formula & space group & case & method & remark & result & expt. \\
\hline
K2TlRuF6 & Fm-3m & - & DFT (PBE) & - & volume 19.6 Å³ per atom & - \\
SrFCl & P4/nmm & on the lattice of BaFCl & DFT (PBEsol) & doubtful & static dielectric constant 27.0 & unstrained SrFCl (P4/nmm): static permittivity = 8.2 (in the basal plane) \\
MgGe₂HfO₅ & P3m1 & - & vdW-DF-cx & - & calculated band gap 0.81 eV & - \\
BaWP2O8 & C2/m & - & LAK & doubtful: it includes the strain energy of another functional's geometry & formation energy -2.55 eV per atom & - \\
Ba3NP & Pm-3m & - & DFT (PBEsol) & without LO-TO splitting & highest zone-center phonon 131 cm⁻¹ & - \\
Al₂GaScO₆ & R3 & - & GW (G₀W₀@PBE) & - & calculated band gap 6.23 eV & - \\
chalcopyrite MgSiAs₂ & - & - & DFT (PBEsol) & - & volume 23.4 Å³ per atom & - \\
AlGaInP₃ & P3m1 & -1% biaxial strain in the (10-10) plane & DFT (PBEsol) & - & lattice constant c 19.22 Å; density 3.897 g/cm³; mean distance to the nearest neighbour 2.371 Å; shortest distance from In to its first shell of neighbours 2.472 Å; longest distance from In to its first shell of neighbours 2.526 Å; strain normal to the (10-10) plane 0.712 % & - \\